{"compound": "orthorhombic Ga3Al3NP5", "space_group": "Pmm2, #25", "method": "PBE", "volume [Å³ per atom]": 19.1}
{"compound": "cubic ordered MgTe0.25Se0.75", "space_group": "P-43m, #215", "method": "PBEsol", "electron band mass [m0]": 0.21}
{"compound": "tetragonal Fe2Co3Ni3", "space_group": "P4mm, #99", "method": "EAM (force field)", "elastic stiffness coefficient c44 [GPa]": 107.3}
{"compound": "tetragonal ordered In0.5Ga0.5Se", "space_group": "I4/mcm, #140", "method": "PET-OMAD-S (machine-learned potential)", "volume [Å³ per atom]": 24.6}
{"compound": "layered LiTiO2", "space_group": "R-3m, #166", "method": "PBEsol", "crystallographic density Dx [g/cm3]": 4.070, "mean nearest-neighbour distance [Å]": 2.055, "unit cell dimension a [Å]": 2.877, "cell parameter along the c axis [Å]": 14.82, "mean distance between the titanium site and the 6 closest atoms [Å]": 2.040, "experiment": "LiTiO2 (Fm-3m): density 3.8 g/cm³ (powder, cubic, disordered Li and Ti)"}
{"compound": "trigonal ordered MoS0.25Se1.75", "space_group": "P3m1, #156", "system": "-3.6% biaxial strain parallel to (0001)", "method": "r2SCAN", "calculated minimum vertical band gap [eV]": 1.433}
{"compound": "MnPS3", "space_group": "C2/m", "system": "-0.75% uniaxial strain along [010]", "method": "rev-vdW-DF2", "maximum local spin moment [μ_B]": 4.151, "elastic strain energy [meV atom⁻¹]": 0.358, "uniaxial normal stress (compression negative) [GPa]": -0.678, "experiment": "unstrained MnPS3 (monoclinic layered, antiferromagnetic, C2/m): ordered moment 4.43 μB (for Mn, neutron powder diffraction)"}
{"compound": "monoclinic MnBr2", "space_group": "C2/m, #12", "system": "-0.8% biaxial strain parallel to (001)", "method": "r2SCAN+rVV10", "volume [Å³ per atom]": 26.3}
{"compound": "SnGeSiN4", "space_group": "I212121", "method": "PBEsol", "remark": "doubtful", "harmonic average of the effective mass of holes over crystal directions [m0]": 1.721}
{"compound": "trigonal SnSi2CGe2", "space_group": "P3m1, #156", "method": "r2SCAN+rVV10", "DOS within ~0.2 eV of EF [states/eV per atom]": 0.253}
{"compound": "monoclinic ZrHf2SiO8", "space_group": "Pm, #6", "method": "HSE06@PBE", "calculated energy gap [eV]": 4.68}
{"compound": "trigonal SnPt2S6", "space_group": "P-31m, #162", "method": "PBE+D3(BJ)", "compression modulus [GPa]": 41}
{"compound": "tetragonal NbSi4C5", "space_group": "I-4m2, #119", "method": "GFN1-xTB (tight binding)", "volume [Å³ per atom]": 11.8}
{"compound": "rhombohedral TlSbO3", "space_group": "R-3, #148", "method": "PET-OMAD-S (machine-learned potential)", "remark": "doubtful: it relaxed to a cell whose proportions differ from the given one's by over 8%", "volume [Å³ per atom]": 22.5, "experiment": "TlSbO3 (P6322): volume 17.40 Å³/atom (diffraction)"}
{"compound": "CoIr2PdSi4", "space_group": "Pm", "system": "at 12 GPa", "method": "PBEsol", "DOS within ~0.2 eV of EF [states/eV per atom]": 0.257}
{"compound": "trigonal In3GaSe3S", "space_group": "P3m1, #156", "system": "pressurized to 2 GPa", "method": "r2SCAN+D3(BJ)", "wavenumber of the lowest-lying optical phonon at the Brillouin zone centre (negative if imaginary) [1/cm]": 24.20}
{"compound": "BaClBr", "space_group": "P4/nmm", "method": "PBEsol", "direction-averaged optical dielectric constant": 3.450, "isotropically averaged refractive index n(λ → ∞)": 1.857, "ne − no": 0.021}
{"compound": "Hg3SSeTe", "space_group": "P3m1", "method": "Stillinger-Weber (force field)", "remark": "without LO-TO splitting", "highest Γ-point phonon frequency [1/cm]": 331}
{"compound": "stishovite (SiO2)", "method": "rigid-ion Morse (force field)", "structural energy difference relative to the I-4m2 form [meV atom⁻¹]": -7.68}
{"compound": "Ge5SnO6", "system": "two-dimensional crystal", "method": "r2SCAN", "harmonic average of the effective mass of holes over crystal directions [m0]": 1.799}
{"compound": "cubic VFeSb", "space_group": "F-43m, #216", "system": "in the NbFeSb lattice", "method": "PBEsol", "compression modulus [GPa]": 120}
{"compound": "half-Heusler YPtBi", "method": "r2SCAN", "compression modulus [GPa]": 97}
{"compound": "orthorhombic Ta3SbSe10", "space_group": "Pmm2, #25", "method": "SevenNet-l3i5 (machine-learned potential)", "ΔEf [eV atom⁻¹]": -0.30}
{"compound": "hexagonal Cr2SbTe", "space_group": "P-6m2, #187", "system": "(0001)-plane biaxial strain: +2.4%, cell clamped out of plane", "method": "r2SCAN", "magnetic moment [μ_B/atom]": 1.76}